DFT results

KLaHfTiO6 in F-43m, at 4 GPa by DFT (PBEsol) (remark: doubtful) → directionally averaged hole effective mass (harmonic mean) 1.260 m0
MgZnGe2O6 in R3 by rigid-ion Morse (force field) → bulk modulus B 189 GPa
SrSbSe2Cl, sheet by DFT (PBE) → EA 4.99 eV
HfSn2S2Se4 in P3m1 by DFT-LDA → electron effective mass m* 0.42 m0
NiAs-type ScTe, +3% biaxial strain in the (0001) plane by AM05 → computed bandgap energy 0.00 eV
KGeAsCl2 in P-6m2, at 4.5 GPa by LAK → mean atomic volume 25.8 Å³ per atom
Pd5PtMn2 in P4/mmm, no. 123, +0.8% biaxial strain in the (110) plane by DFT (PBEsol) → unit cell dimension a 3.851 Å, c-axis lattice parameter 7.783 Å, crystallographic density Dx 12.04 g/cm^3, avg. NN distance rNN 2.704 Å, shortest Pt–X distance (X in the first shell) 2.704 Å, maximum first-shell bond length around platinum 2.743 Å
ordered Sn0.75Ge0.25S2 in P2/m, no. 10, on the lattice of Sn3GeSe8 by rev-vdW-DF2 → electron effective mass m* 0.21 m0
VTa3C4 in C2/m, no. 12, C2/m order by SevenNet-0 (machine-learned potential) → mean atomic volume 10.7 Å³ per atom
ordered CuSn0.5Si0.25Ge0.25O3 in R3, no. 146 by DFT (PBE) → formation energy per atom -1.18 eV/atom
Ti3NbO8 in P2/m, no. 10, +1% biaxial strain in the (010) plane by DFT (PBEsol) → maximum first-shell bond length around titanium 2.027 Å, lattice strain perpendicular to the (010) planes -0.696 %
InN in F-43m by r2SCAN meta-GGA → bulk modulus B 139 GPa [experiment: InN (wurtzite, P63mc): bulk modulus 139 GPa (X-ray)]
lonsdaleite (C) by DFT (PBE) (remark: without LO-TO splitting) → highest Γ-point phonon frequency 1295 cm^-1 [experiment: C (diamond, Fd-3m): highest zone-centre phonon 1332 cm⁻¹ (single crystal, Raman)]
MoSSe in P-6m2, no. 187 by PBE+D3(BJ) → mean atomic volume 18.5 Å³ per atom
ordered Ba0.5Ca0.5HfO3 in Imm2, no. 44 by DFT (PBEsol) → computed bandgap energy 4.05 eV
2H ε-GaSe by HSE06 hybrid DFT → computed bandgap energy 1.67 eV [experiment: band gap 1.98 eV (modulated reflectance at room temperature)]